Simulation summary

Q: What does r²SCAN give for CuNbO3 (space group P21/c) (-1% biaxial strain in the (001) plane)?
A: The strong optical absorption onset E_onset at 10 μm⁻¹ is 1.589 eV, the reflectance R at λ = 589 nm is 32.99 %, the refractive index at a wavelength of 589 nm is 3.057, the extinction coefficient at 589 nm is 1.337, the refractive index at a wavelength of 193 nm is 2.127 and the extinction coefficient at 193 nm is 1.409.

Task: estimate the HSEsol result for LiCa2AgCl6 (space group No. 146) (at 1.5 GPa).
Answer: strong optical absorption onset E_onset at 10 μm⁻¹ 6.413 eV, reflectance R at λ = 589 nm 7.642 %, refractive index at a wavelength of 589 nm 1.764, extinction coefficient at 589 nm 0.000, refractive index at a wavelength of 193 nm 2.316 and extinction coefficient at 193 nm 0.152

Q: What does r²SCAN give for Ca2CuInO3S (space group P4/nmm) (on the lattice of Sr2CuInO3S)?
A: The strong optical absorption onset E_onset at 10 μm⁻¹ is 2.995 eV, the reflectance R at λ = 589 nm is 17.16 %, the refractive index at a wavelength of 589 nm is 2.395, the extinction coefficient at 589 nm is 0.195, the refractive index at a wavelength of 193 nm is 2.450 and the extinction coefficient at 193 nm is 1.502.

Q: What does GGA-PBEsol give for Cu2SiSe3 (space group No. 36)?
A: The strong optical absorption onset E_onset at 10 μm⁻¹ is 1.518 eV, the reflectance R at λ = 589 nm is 36.54 %, the refractive index at a wavelength of 589 nm is 3.785, the extinction coefficient at 589 nm is 0.981, the refractive index at a wavelength of 193 nm is 2.298 and the extinction coefficient at 193 nm is 1.847.

Q: What does rSCAN give for Mg2HgO3 (space group No. 10)?
A: The strong optical absorption onset E_onset at 10 μm⁻¹ is 2.572 eV, the reflectance R at λ = 589 nm is 18.23 %, the refractive index at a wavelength of 589 nm is 2.452, the extinction coefficient at 589 nm is 0.277, the refractive index at a wavelength of 193 nm is 1.601 and the extinction coefficient at 193 nm is 0.854.

Task: estimate the GGA-PBEsol result for CaMoO4 (space group No. 125).
Answer: strong optical absorption onset E_onset at 10 μm⁻¹ 3.693 eV, reflectance R at λ = 589 nm 17.66 %, refractive index at a wavelength of 589 nm 2.450, extinction coefficient at 589 nm 0.000 and refractive index at a wavelength of 193 nm 2.418
As measured, CaMoO4 (powellite, tetragonal, I41/a) has a refractive index of 1.974 (at 589 nm).

Task: estimate the LDA result for CaH2 (space group No. 136).
Answer: strong optical absorption onset E_onset at 10 μm⁻¹ 3.503 eV, reflectance R at λ = 589 nm 12.75 %, refractive index at a wavelength of 589 nm 2.111, extinction coefficient at 589 nm 0.000, refractive index at a wavelength of 193 nm 1.599 and extinction coefficient at 193 nm 0.938

Q: What does r²SCAN+rVV10 give for epsilon-MoO3 (+3% shear deformation between [100] and [010])?
A: The strong optical absorption onset E_onset at 10 μm⁻¹ is 3.375 eV, the reflectance R at λ = 589 nm is 20.51 %, the refractive index at a wavelength of 589 nm is 2.656, the extinction coefficient at 589 nm is 0.000, the refractive index at a wavelength of 193 nm is 1.604 and the extinction coefficient at 193 nm is 1.304.
When unstrained MoO3 (Pnma) is measured, the refractive index is 2.3.

Q: What does GGA-PBEsol give for SrTaNO2 (space group No. 26) (+1% strain applied along the [010] axis)?
A: The strong optical absorption onset E_onset at 10 μm⁻¹ is 2.622 eV, the reflectance R at λ = 589 nm is 23.26 %, the refractive index at a wavelength of 589 nm is 2.826, the extinction coefficient at 589 nm is 0.304, the refractive index at a wavelength of 193 nm is 1.692 and the extinction coefficient at 193 nm is 1.183.

Task: estimate the GGA-PBEsol result for Sn3Ge5Te8 (space group No. 8).
Answer: strong optical absorption onset E_onset at 10 μm⁻¹ 0.687 eV, reflectance R at λ = 589 nm 77.60 %, refractive index at a wavelength of 589 nm 2.779, extinction coefficient at 589 nm 5.945, refractive index at a wavelength of 193 nm 1.202 and extinction coefficient at 193 nm 1.983

Task: estimate the TASK result for PbZrO3 (space group No. 167) (+4.5% shear deformation between [1-100] and [0001]).
Answer: strong optical absorption onset E_onset at 10 μm⁻¹ 4.805 eV, reflectance R at λ = 589 nm 15.44 %, refractive index at a wavelength of 589 nm 2.295, extinction coefficient at 589 nm 0.000, refractive index at a wavelength of 193 nm 2.885 and extinction coefficient at 193 nm 1.464
As measured, unstrained PbZrO3 (Pbam) has a refractive index of 2.18 (at 589 nm, middle principal value).

Q: What does GGA-PBEsol give for SrCuSeF (space group No. 129) (biaxial ε∥ = +0.75%, (001) plane)?
A: The strong optical absorption onset E_onset at 10 μm⁻¹ is 2.465 eV, the reflectance R at λ = 589 nm is 24.87 %, the refractive index at a wavelength of 589 nm is 2.960, the extinction coefficient at 589 nm is 0.282, the refractive index at a wavelength of 193 nm is 2.240 and the extinction coefficient at 193 nm is 2.159.

Q: What does GW (G₀W₀@r²SCAN) give for AuCl3 (space group No. 14) (+3% shear deformation between [001] and [010])?
A: The strong optical absorption onset E_onset at 10 μm⁻¹ is 3.509 eV, the reflectance R at λ = 589 nm is 13.90 %, the refractive index at a wavelength of 589 nm is 2.189, the extinction coefficient at 589 nm is 0.000, the refractive index at a wavelength of 193 nm is 1.558 and the extinction coefficient at 193 nm is 1.265.

Q: What does HSE12s give for SrPb2Te3 (space group No. 164)?
A: The strong optical absorption onset E_onset at 10 μm⁻¹ is 2.259 eV, the reflectance R at λ = 589 nm is 41.53 %, the refractive index at a wavelength of 589 nm is 4.618, the extinction coefficient at 589 nm is 0.173, the refractive index at a wavelength of 193 nm is 0.867 and the extinction coefficient at 193 nm is 1.384.

Q: What does mTASK give for zincblende MgSe (biaxial ε∥ = +3%, (001) plane)?
A: The strong optical absorption onset E_onset at 10 μm⁻¹ is 6.634 eV, the reflectance R at λ = 589 nm is 8.612 %, the refractive index at a wavelength of 589 nm is 1.831, the extinction coefficient at 589 nm is 0.000, the refractive index at a wavelength of 193 nm is 2.441 and the extinction coefficient at 193 nm is 0.126.
Measurements on unstrained MgSe (phase not stated) find a refractive index of 2.42 (at 589 nm).

Task: estimate the HSE06 result for ScSiIO6 (space group No. 149).
Answer: strong optical absorption onset E_onset at 10 μm⁻¹ 2.856 eV, reflectance R at λ = 589 nm 22.89 %, refractive index at a wavelength of 589 nm 2.835, extinction coefficient at 589 nm 0.000, refractive index at a wavelength of 193 nm 2.117 and extinction coefficient at 193 nm 1.343

Q: What does LDA give for MoS2 (space group No. 187)?
A: The strong optical absorption onset E_onset at 10 μm⁻¹ is 1.853 eV, the reflectance R at λ = 589 nm is 39.63 %, the refractive index at a wavelength of 589 nm is 4.332, the extinction coefficient at 589 nm is 0.519, the refractive index at a wavelength of 193 nm is 1.589 and the extinction coefficient at 193 nm is 2.393.
Measurements on MoS2 (molybdenite, P63/mmc) find a refractive index of 4.7 (at 589.3 nm).

Task: estimate the DD-r²SCANH result for Y2Ga4ScAlN8 (space group No. 38) (-1% strain applied along the [001] axis).
Answer: strong optical absorption onset E_onset at 10 μm⁻¹ 4.302 eV, reflectance R at λ = 589 nm 17.03 %, refractive index at a wavelength of 589 nm 2.405, extinction coefficient at 589 nm 0.000, refractive index at a wavelength of 193 nm 2.911 and extinction coefficient at 193 nm 1.562

Task: estimate the r²SCAN0 result for Na2BeGeP2 (space group No. 156).
Answer: strong optical absorption onset E_onset at 10 μm⁻¹ 3.428 eV, reflectance R at λ = 589 nm 22.56 %, refractive index at a wavelength of 589 nm 2.809, extinction coefficient at 589 nm 0.000, refractive index at a wavelength of 193 nm 2.404 and extinction coefficient at 193 nm 1.561

Task: estimate the HSE06 result for Ba2ScBiSn2O9 (space group No. 65) (constrained to the Ba2ScBiPb2O9 lattice).
Answer: strong optical absorption onset E_onset at 10 μm⁻¹ 3.750 eV, reflectance R at λ = 589 nm 15.66 %, refractive index at a wavelength of 589 nm 2.309, extinction coefficient at 589 nm 0.000, refractive index at a wavelength of 193 nm 1.678 and extinction coefficient at 193 nm 0.852

Q: What does r²SCAN give for CuAgSiSSe2 (space group P21)?
A: The strong optical absorption onset E_onset at 10 μm⁻¹ is 2.040 eV, the reflectance R at λ = 589 nm is 32.17 %, the refractive index at a wavelength of 589 nm is 3.508, the extinction coefficient at 589 nm is 0.605, the refractive index at a wavelength of 193 nm is 2.119 and the extinction coefficient at 193 nm is 1.578.

Q: What does r²SCAN give for AlIn2GaN4 (space group No. 82)?
A: The strong optical absorption onset E_onset at 10 μm⁻¹ is 2.839 eV, the reflectance R at λ = 589 nm is 19.71 %, the refractive index at a wavelength of 589 nm is 2.564, the extinction coefficient at 589 nm is 0.269, the refractive index at a wavelength of 193 nm is 2.401 and the extinction coefficient at 193 nm is 1.175.

Q: What does DD-RSH-CAM give for α-TeO2 (space group P41212) (+3% biaxial strain in the (001) plane, other dimensions held)?
A: The strong optical absorption onset E_onset at 10 μm⁻¹ is 5.080 eV, the reflectance R at λ = 589 nm is 13.12 %, the refractive index at a wavelength of 589 nm is 2.135, the extinction coefficient at 589 nm is 0.000, the refractive index at a wavelength of 193 nm is 2.649 and the extinction coefficient at 193 nm is 1.225.
Measurements on unstrained TeO2 (P41212) find a refractive index of 2.26 (at 633 nm).

Q: What does HSE06 give for Na2HF (space group No. 123)?
A: The strong optical absorption onset E_onset at 10 μm⁻¹ is 6.368 eV, the reflectance R at λ = 589 nm is 3.355 %, the refractive index at a wavelength of 589 nm is 1.448, the extinction coefficient at 589 nm is 0.000, the refractive index at a wavelength of 193 nm is 2.026 and the extinction coefficient at 193 nm is 0.193.

Q: What does rSCAN give for chalcopyrite MgSiP2 (space group I-42d)?
A: The strong optical absorption onset E_onset at 10 μm⁻¹ is 3.082 eV, the reflectance R at λ = 589 nm is 27.36 %, the refractive index at a wavelength of 589 nm is 3.194, the extinction coefficient at 589 nm is 0.002, the refractive index at a wavelength of 193 nm is 1.824 and the extinction coefficient at 193 nm is 2.484.

Task: estimate the GGA-PBEsol result for LuSc3In2F14 (space group No. 44).
Answer: strong optical absorption onset E_onset at 10 μm⁻¹ 4.435 eV, reflectance R at λ = 589 nm 8.075 %, refractive index at a wavelength of 589 nm 1.794, extinction coefficient at 589 nm 0.000, refractive index at a wavelength of 193 nm 1.639 and extinction coefficient at 193 nm 0.310

Task: estimate the GGA-PBEsol result for kesterite Cu2ZnGeS4 (space group I-4).
Answer: strong optical absorption onset E_onset at 10 μm⁻¹ 1.482 eV, reflectance R at λ = 589 nm 26.58 %, refractive index at a wavelength of 589 nm 2.785, extinction coefficient at 589 nm 0.921, refractive index at a wavelength of 193 nm 2.438 and extinction coefficient at 193 nm 2.156
Experimentally, Cu2ZnGeS4 (I-4) has a refractive index of 2.65 (at 886 nm, variable-angle spectroscopic ellipsometry).

Q: What does GGA-PBEsol give for Pb2YSbO6 (space group No. 225)?
A: The strong optical absorption onset E_onset at 10 μm⁻¹ is 3.351 eV, the reflectance R at λ = 589 nm is 21.99 %, the refractive index at a wavelength of 589 nm is 2.766, the extinction coefficient at 589 nm is 0.000, the refractive index at a wavelength of 193 nm is 1.546 and the extinction coefficient at 193 nm is 1.783.

Task: estimate the LDA result for Cs2PdHgBr6 (space group No. 139).
Answer: strong optical absorption onset E_onset at 10 μm⁻¹ 1.633 eV, reflectance R at λ = 589 nm 23.76 %, refractive index at a wavelength of 589 nm 2.690, extinction coefficient at 589 nm 0.704, refractive index at a wavelength of 193 nm 1.970 and extinction coefficient at 193 nm 0.727

Q: What does GGA-PBEsol give for Al2F3 (space group No. 12) (constrained to the In2F3 lattice)?
A: The strong optical absorption onset E_onset at 10 μm⁻¹ is 1.175 eV, the reflectance R at λ = 589 nm is 14.77 %, the refractive index at a wavelength of 589 nm is 1.561, the extinction coefficient at 589 nm is 0.876, the refractive index at a wavelength of 193 nm is 0.771 and the extinction coefficient at 193 nm is 0.764.

Task: estimate the r²SCAN result for Pb2LaNbO6 (space group No. 12).
Answer: strong optical absorption onset E_onset at 10 μm⁻¹ 3.559 eV, reflectance R at λ = 589 nm 19.57 %, refractive index at a wavelength of 589 nm 2.587, extinction coefficient at 589 nm 0.000, refractive index at a wavelength of 193 nm 1.999 and extinction coefficient at 193 nm 1.645

Task: estimate the r²SCAN+D3(BJ) result for MgSn2Zn3O6 (space group No. 99).
Answer: strong optical absorption onset E_onset at 10 μm⁻¹ 2.741 eV, reflectance R at λ = 589 nm 19.10 %, refractive index at a wavelength of 589 nm 2.542, extinction coefficient at 589 nm 0.154, refractive index at a wavelength of 193 nm 1.947 and extinction coefficient at 193 nm 1.026